DFT results

| Compound | Symmetry | Case | Theory | Remark | Calculated band gap [eV] | experimental value |
|---|---|---|---|---|---|---|
| BiSb3STe5 | Pm, #6 | uniaxial strain ∥ [001]: +1.2% | TM | - | 0.31 | - |
| AuInTe2 | P1, #1 | - | HSE06 | - | 1.54 | - |
| SrCu2SiSe2Te2 | C2 | - | vdW-DF3-opt2 | - | 0.55 | - |
| CdHg2S2Se | Cmc2_1, #36 | - | r2SCAN+D3(BJ) | - | 0.29 | - |
| TaAlCu4 | F-43m, #216 | - | HISS | - | 0.00 | - |
| Ga7P4N3 | R3m, #160 | - | HSE06 | - | 0.00 | - |
| zircon-type scandium orthovanadate | - | - | AM05 | - | 2.53 | optical gap = 3.49 eV (77 K, lowest band of the luminescence excitation spectrum) |
| Nb2MoZn | P4/mmm, #123 | uniaxial strain ∥ [110]: -2.25% | rSCAN | - | 0.00 | - |
| FrCsAgGaCl6 | F-43m, #216 | in the FrCsAgInCl6 lattice | N12-SX | - | 2.35 | - |
| Pb3Sn2SeTe4 | I4mm, #107 | uniaxial strain ∥ [100]: -1.2% | PBEsol | - | 0.00 | - |
| silicon monophosphide | P-3m1, #164 | - | LDA | doubtful: the gap is so narrow that the bands may be crossed or inverted | 0.07 | SiP (Cmc21): band gap = 1.71 eV |
| Al2SnSe | I-42d, #122 | - | GW (G0W0@HSE06) | - | 1.82 | - |
| potassium metaarsenate | R-3, #148 | - | DD-RSH-CAM | - | 7.07 | - |
| CsHSe | Ama2, #40 | - | HSE06 | - | 3.80 | - |
| ZrAuIn | F-43m | on the lattice of TiAuIn | evGW0@r2SCAN | - | 0.74 | - |
| Al5As4Sb | I-4 | -0.8% uniaxial strain along [001] | DD-RSH-CAM | - | 1.93 | - |